First-principles data

Crystal	Space group	System	Theory	V/N [Å^3/atom]	measured
MnFe3Ge8	#21	-	SevenNet-0 (machine-learned potential)	14.8	-
B1 cesium fluoride	-	-	r²SCAN+rVV10	26.4	volume = 27.11 Å³/atom (diffraction)
ordered In0.5Ga0.5P	#156	-	DFT (LDA)	22.2	-
AlB2N3	Cm	+1% uniaxial strain along [001]	PET-OMAD-S (machine-learned potential)	8.7	-
ordered GaSb0.5As0.25P0.25	#111	-	DFT (PBE)	26.0	-
wurtzite CdSe	P63mc	-1.6% biaxial strain in the (0001) plane	PW91	28.8	unstrained CdSe (P63mc): volume = 28.05 Å³/atom (diffraction)
Sc4PtZn	C2/m	-	DFT (LDA)	19.2	-
beta-BiI	C2/m	+1.5% biaxial strain in the (001) plane	revPBE+D3	42.3	unstrained BiI (C2/m): volume = 39.78 Å³/atom (diffraction)
Ba2H3NO6	P-62m	+2% uniaxial strain along [0001]	PET-MAD-S 1.6 (machine-learned potential)	13.4	unstrained Ba2H3NO6 (P-62m): volume = 13.09 Å³/atom (150 K, diffraction)
silicon-II	-	biaxially strained by +2% in the (001) plane	GFN1-xTB (tight binding)	17.0	unstrained Si (Fd-3m): volume = 20.02 Å³/atom (298 K, diffraction)
2H-gallium arsenide	-	biaxially strained by +1% in the (10-10) plane	PBEsol+D3	23.1	unstrained GaAs (F-43m): volume = 22.59 Å³/atom (diffraction)
Pt2Si (diplatinum silicide)	#139	[100] axis strained uniaxially by +2.4%	CHGNet 0.3.0 (machine-learned potential)	15.8	unstrained Pt2Si (I4/mmm): volume = 15.49 Å³/atom (diffraction)